Calculated properties

Formula	Space group	experiment	Method	Mean atomic volume [Å3/atom]
Cs₂(SeH)I	P2₁/m, No. 11	-	r²SCAN+rVV10	35.5
Ca4RhPd	C2/c	-	r2SCAN	27.5
Ta₃Nb₄Rh	P4/mmm, No. 123	-	r2SCAN	17.5
Sc₅ZrN₆	C2/m, No. 12	-	r2SCAN	11.5
CaLa₂P₂	P4/mbm, No. 127	-	r²SCAN+rVV10	25.9
Cu2SbCl6	C2	-	r²SCAN+U+rVV10	24.6
RbSm₂Ag₃Se₅	Cmcm, No. 63	volume 26.06 Å³/atom (diffraction)	r²SCAN+rVV10	26.0
HfFeB₄	Cmmm, No. 65	-	r2SCAN	8.6
weberite-type Pr₃NbO₇	-	-	r2SCAN	14.7
Cs₄ErY₃Se₈	R-3m, No. 166	-	r²SCAN+rVV10	31.8
Ca₃In₄Al₂	C2/m, No. 12	-	r2SCAN	25.8
Ag2GeO4	Fddd	-	r2SCAN	13.0
La3InSb	Fmmm	-	r²SCAN+rVV10	32.0
K(NH3)2S	C2/c	-	r²SCAN+rVV10	11.3
NiPd14Ag	Amm2	-	r2SCAN	14.9
InV(BF₄)F₂	P1, No. 1	-	r²SCAN+U+rVV10	15.6